the study of adsorption in HSE06+D4 (starting from r2SCAN's structures) run on HfZr2 [Cmcm], (131) surface finished: HSE06+D4 adsorption energy of hydrogen = -1.31 eV
HSEsol run on orthorhombic calcium titanium oxide finished: cell volume per atom = 10.8 Å³ per atom; vs measured: volume 11.18 Å³/atom (298 K, diffraction)
r2SCAN+rVV10 run on tetragonal Sc2Au2Sn [P4/mbm], (221) surface plane finished: surface energy γ = 1.46 J/m^2
HSE06 run on SrFeTeO6 [C2] finished: computed smallest direct gap = 2.20 eV, computed electronic band gap E_g with SOC included = 2.04 eV
r2SCAN+rVV10 run on La7Ru3 [Pnma] finished: cell volume per atom = 29.0 Å³ per atom
r2SCAN+rVV10, against HSE06's band edges run on MgHg2CdSe4 [I-42m], interstitial Ni finished: depth of the defect's deepest level from the nearer band edge = 0.38 eV
DD-r2SCANH with spin-orbit coupling run on trigonal MgZn4Te5 [P3m1] finished: computed E_g = 2.34 eV
r2SCAN run on quadruple perovskite CaCu3Mn4O12 [Im-3] finished: shear modulus μ = 136 GPa, Young's modulus E = 341 GPa
G0W0 with the Bethe-Salpeter equation (from r2SCAN) run on triclinic Hf3ZrO8 [P-1] finished: computed E_g^opt (G0W0+BSE) = 5.41 eV, G0W0-BSE energy of the first direct exciton = 5.47 eV, computed exciton binding energy included in the optical gap = 0.57 eV
r2SCAN run on triclinic Hf15RuO32 [P1] finished: formation energy from the elements = -3.59 eV per atom
the study of adsorption in the RPA (on RPBE's orbitals and r2SCAN's structures) run on HfRhBi [F-43m], (100) surface, sites: 1 finished: RPA adsorption energy of F = -1.98 eV
r2SCAN run on Zr4CN3 [C2/m] finished: total magnetic moment per atom = 0.00 Bohr magnetons per atom